First-principles data

compound & symmetry & theory & result & experimental value \\
\hline
Ag2HgO2 & Ibam & HSE06 & average volume per atom 21.4 A^3/atom & Ag2HgO2 (P43212): volume = 16.05 Å³/atom (diffraction) \\
chalcopyrite As$_{2}$MgSi & - & HSEsol & calculated minimum vertical gap between the valence and conduction bands 1.70 eV; mass density 3.66 g/cm^3; energy relative to competing phases -19 meV atom⁻¹ & band gap = 1.83 eV \\
PbSe$_{4}$Tl$_{2}$Zr & #15 & HSE06 & calculated VBM–CBM gap 1.07 eV & - \\
BaBr$_{4}$CsIn & #74 & r2SCAN & magnetization M 0.00 μB/atom & - \\